With DFT (r2SCAN), we obtain for inverse spinel MgIn2S4 (Imma) a CBM effective mass of 0.17 m0. With DFT (r2SCAN), we obtain for CdSiSe2S (C2221) an atomic volume of 26.6 Å^3/atom. With r2SCAN, of the electrons alone, at long wavelengths, we obtain for LuInF6 (R-3) a refractive index of 1.432 and an optical birefringence of 0.007. Calculations on Tl2BrCl (Fm-3m) with r2SCAN+rVV10 yield a minimum optical vibrational frequency of 46 1/cm and a frequency of the highest optical mode at the Γ point (LO–TO splitting included) of 147 1/cm. Calculations on Tl2Te4Br (Cmmm) with r2SCAN+rVV10, from the optical spectrum yield an intraband plasma frequency of 6.75 eV. With a learned potential, at 300 K with vibrations, on a structure that the potential relaxed and DFT didn't, we obtain for ScZr2Sn (Cmcm) a MLIP atomic volume at room temperature with phonon contributions of 22.13 Å^3/atom. With DFT (r2SCAN), we obtain for K2Zn2SbP (Pmm2) an E_f of -0.53 eV per atom. Calculations on RbNaAsH (P3m1) with r2SCAN+rVV10 yield a mass per unit volume of 2.96 g/cc, a formation energy ΔE_cp relative to the most competing phases of 2 meV per atom and an atomisation energy per atom of 2.29 eV per atom. Calculations on BiGeSbO6 (P312) with DFT (r2SCAN) yield an electron Fröhlich coupling constant α of 1.90, an E_b of the large electron polaron of 110.5 meV, a hole Fröhlich coupling constant α of 2.29, a large-polaron binding energy E_p (holes) of 134.3 meV, an ε_∞ (polaron model input) of 4.63 and a static relative permittivity ε_s entering the polaron model of 24.6. With DFT (r2SCAN), we obtain for NaErMg2 (Fm-3m) a mass per unit volume of 3.68 g/cc and a N(E_F) of 0.84 per eV per atom. With r2SCAN+rVV10, we obtain for KZnAs (P63/mmc) a power loss per hot electron to polar optical phonons of 0.378 eV/ps, a hot-electron polar optical phonon emission time of 41.5 fs, a hot-carrier effective mass for electrons of 0.118 m0 and a Pekar factor 1/ε_∞ − 1/ε_0 for hot-carrier cooling of 0.0382. Calculations on Hf2GeN2I4 (Pm) with hybrid DFT (HSE06) yield a computed band gap of 2.02 eV. With hybrid DFT (HSE06), we obtain for Li2ZrAs2 (P-3m1) an E_f of -1.00 eV per atom. Calculations on SnI2Cl6 (P-1) with rev-vdW-DF2 yield a mass per unit volume of 3.47 g/cc. Calculations on BeIBr (Pmm2) with hybrid DFT (HSE06) yield a computed smallest direct gap of 3.84 eV. With DFT (r2SCAN), we obtain for Pb2HfTiO6 (P4mm) a splitting between the top two valence bands at the VBM of 0.00 eV, a minimum energy separation to the next conduction band for states near the CBM of 0.09 eV and a smallest separation ΔE_min to the next band for near-edge hole states of 0.00 eV. Calculations on CaAlTeBr3 (P3m1) (temperature: 300, carriers: holes, doping: 19) with AMSET in r2SCAN with spin-orbit coupling yield an AMSET hole drift mobility at room temperature of 30 cm² V⁻¹ s⁻¹ and a thermoelectric power from AMSET for 10¹⁹ holes/cm³ at room temperature of 264 uV/K. Calculations on BeCH4Br2 (Ama2) with the Bethe-Salpeter equation for an X-ray absorption spectrum (on r2SCAN's bands) yield a Be K-edge XANES first-peak cross section (BSE) of 29.6 Mb. With r2SCAN+rVV10, we obtain for BaCu2S2 (Pnma) a total magnetic moment per atom of 0.00 μB per atom. Calculations on NaUVO6 (Cmcm) with r2SCAN+rVV10 yield an atomic volume of 16.2 Å^3/atom. With DFT (r2SCAN), we obtain for 3R-NbSe2 (R3m) (wavelength: 633, thickness: 10) a lowest principal plasma energy of 0.89 eV, an optical transmission window width above the lowest-energy plasmon of 0.41 eV, a reflectance (633 nm) of 29 %, a LSPR quality factor −ε′/ε″ (λ = 633 nm) of 0.00, a color coordinate L* of 65 and a CIE a* of 1. Calculations on rutile-type ZrO2 (P42/mnm) (temperature: 600) with DFT (r2SCAN) yield a highest principal lattice thermal conductivity (LTC) at 600 K from an r2SCAN phonon BTE calculation of 10.84 W/(m·K), an average LTC at 600 K excluding isotope scattering, from r2SCAN Boltzmann transport calculations of 8.60 W/(m·K), a 4-phonon to total scattering rate ratio for heat-carrying modes (phonon BTE, r2SCAN, 600 K) of 12 % and a cutoff MFP giving half of the total lattice thermal conductivity at 600 K by the BTE with the r2SCAN meta-GGA of 12.7 nm. Calculations on Na2TeO3 (Cc) with DFT (r2SCAN) yield an atomic volume of 14.7 Å^3/atom. In the lab, Na2TeO3 (P21/c) shows a volume of 14.67 Å³/atom (diffraction). Calculations on La3AlO (Pm-3m) with DFT (r2SCAN) yield an atomic volume of 25.6 Å^3/atom.